Computed values

* Cu₂InAlO₄ (C2/m), +1% (010) biaxial strain: PBEsol cell volume per atom 11.9 Å^3/atom
* Ta₂O₅ (Pbam), -1% (001) biaxial strain: PBEsol cell volume per atom 17.0 Å^3/atom; vs lab value: unstrained Ta2O5 (Pmmm): volume = 12.73 Å³/atom (diffraction)
* SnGe₂O₆ (C2), +1.2% (001) biaxial strain: PBE cell volume per atom 15.9 Å^3/atom
* CdZn₂Te₃ (P3m1): PBE cell volume per atom 31.7 Å^3/atom